Simulation summary

The (110) surface of MnFePdNi (space group P4mm) (5.7 Å film) was studied in GGA-PBEsol, where its γ_surf equals 2.07 J/m2.
BiSbTe3 (space group R3m) was studied in PBE+D3(BJ), where its a equals 4.328 angstrom, its lattice constant c equals 30.08 angstrom, its theoretical density equals 7.284 g/cc, its mean nearest-neighbour distance equals 3.063 angstrom and its average spacing between neighboring layers equals 10.03 angstrom.
Within GGA-PBEsol, NiCu4 (10-11) (space group R-3m) (6.5 Å film) is found to have a WF of 4.68 eV.
Within GGA-PBEsol, Mn3Ge (111) (space group Pm-3m) (8.3 Å film) is found to have a maximum atom-resolved spin moment of 1.986 Bohr magnetons.
Within LAK, In2GaAl2P5 (11-20) (space group R3m) (4.0 Å film) is found to have an E_vac − E_CBM of 3.52 eV.
W5S6Se4 (space group Cm) was studied in PBE+D3(BJ), where its a equals 15.54 angstrom, its cell length b equals 3.208 angstrom and its lattice constant c equals 11.08 angstrom.
Experiment gives CdSiO3 (phase not stated) a formation enthalpy of -271.06 kcal/mol (298 K). CdSiO3 (space group Cm) was studied in revPBE (remark: doubtful: it relaxed to a cell whose proportions differ from the given one's by over 8%), where its ΔH_f equals -1.63 eV atom⁻¹.
V_Al^{0} in Mg2GaAl3O8 (space group R-3m) (28-atom cell) was studied in GGA-PBEsol, where its M_tot per cell equals 3 Bohr magnetons and its maximum atom-resolved spin moment equals 0.462 Bohr magnetons.
Experiment gives Si3N4 (amorphous) an electron affinity of 2 eV. β-Si3N4 (0001) (5.8 Å film) was studied in GGA-PBE, where its E_vac − E_CBM equals 3.82 eV.
Within DFT-LDA, rock-salt RbBr (110) (9.9 Å film) is found to have a VBM depth below vacuum of 5.66 eV.
A (111)-oriented surface of purple gold (AuAl2) (3.5 Å film) was studied in MS2 (remark: doubtful: it includes the strain energy of another functional's geometry), where its γ_surf equals 1.05 J/m2.
When GeSe (orthorhombic (GeS-type, Pnma)) is measured, the ionisation energy is 5.47 eV (photoemission). Within DFT-LDA, a sheet of α-GeSe (space group Pnma) (1 layer) is found to have a VBM depth below vacuum of 4.38 eV.
When unstrained WSe2 (2H, P63/mmc) is measured, the band gap is 1.2 eV (bulk, indirect). Within optB88-vdW, WSe2 (space group P6_3/mmc) (under -4.5% of biaxial strain in the (0001) plane) is found to have a computed widest gap in the density of states around E_F of 0.922 eV and a computed energy of the lowest unoccupied state relative to the highest occupied state of 0.922 eV.
Within DFT-LDA, a (110) film of CuSe (about 8 Å thick, with Te for the outermost Se) is found to have a WF of 5.22 eV.
W_Ti (3-fold site) in Ti4TeS3 (space group P-6m2) (25% W) was studied in SCAN, where its N(E) within ~0.4 eV of E_F equals 0.755 states/eV per atom.
Ge_Si (site 3 of 4) in ZrPt3Si4 (space group Pm) (1 in 16) was studied in r2SCAN meta-GGA, where its a equals 5.711 angstrom, its cell length b equals 3.664 angstrom, its lattice constant c equals 6.250 angstrom, its average of the 8 shortest interatomic distances from the doping site equals 2.761 angstrom and its relative change in volume per atom equals 0.716 %.
Within DFT-LDA, Ti2SO (010) (space group Imm2) (12.2 Å film) (remark: doubtful: it includes the strain energy of another functional's geometry) is found to have a γ_surf of 1.25 J/m2.
Al_Si (site 1 of 4) in SnSi2C3 (space group Cm) (1 in 8) was studied in GGA-PBE, where its a equals 17.13 angstrom, its cell length b equals 3.263 angstrom, its lattice constant c equals 5.677 angstrom, its average of the 4 shortest interatomic distances from the doping site equals 2.039 angstrom and its relative change in volume per atom equals 1.091 %.
A 2D sheet of Sn4SeS7 (space group P3m1) (1 layer) was studied in PBE+D3, where its ΔH_f equals -0.34 eV atom⁻¹.
Within GGA-PBEsol, Sc3Ga2N5 (001) (space group C2/m) (19.7 Å film) is found to have an E_vac − E_CBM of 4.23 eV.
A 2D sheet of InGaSSe (space group R3m) (3 layers) was studied in PBE+D3(BJ) (remark: doubtful), where its VBM depth below vacuum equals 5.69 eV.
V_O^{0} in Ba2OI2 (space group Ibam) (30-atom cell, from the pure elements) was studied in r2SCAN+D4 (remark: doubtful: it includes the strain energy of another functional's geometry), where its formation enthalpy equals 6.20 eV.
Within RPBE, a 2D sheet of Al3Ga5Te2Se2S4 (remark: doubtful: it includes the strain energy of another functional's geometry) is found to have an alloy formation energy referenced to the corresponding Al4TeSeS2 and Ga4TeSeS2 sheets of -4.145 meV atom⁻¹.
A 2D sheet of PtSe2 was studied in GGA-PBE, where its computed widest gap in the density of states around E_F equals 1.367 eV and its computed energy of the lowest unoccupied state relative to the highest occupied state equals 1.367 eV.
A 2D sheet of In3GaSe4 (space group Cm) (2 layers) was studied in HSE06@PBE, where its computed band gap equals 1.63 eV.
Mn substituting for V (6-fold site) in V2AlO4 (space group Imma) (1 in 8) was studied in GGA-PBEsol, where its ΔE_sub equals 1.31 eV.
Within DFT-LDA, TaNbN2 (11-20) (space group P-6m2) (7.4 Å film) (remark: doubtful: it includes the strain energy of another functional's geometry) is found to have a γ_surf of 3.61 J/m2.
A 2D sheet of Sn3GeSe8 (space group P2/m) (2 layers) was studied in PBE+D3(BJ), where its E_vac − E_CBM equals 5.50 eV.
Within rSCAN, a (010) film of InGaN2 (about 12 Å thick (on the ordered crystal's own axes), with Sc for the outermost In) is found to have a computed minimum direct band gap of 1.291 eV.
Within r2SCAN meta-GGA, the (100) surface of Tl2CdGeTe4 (space group I-42m) (8.3 Å film) is found to have a computed minimum direct band gap of 1.355 eV.
In3NPSb (11-20) (space group P3m1) (8.1 Å film) was studied in WC (remark: doubtful: it includes the strain energy of another functional's geometry), where its γ_surf equals 0.35 J/m2.
Within HSE06@PBE, the (11-20) surface of CuPt-ordered GaAlAs2 (space group R3m) (4.0 Å film) is found to have an E_vac − E_CBM of 3.43 eV.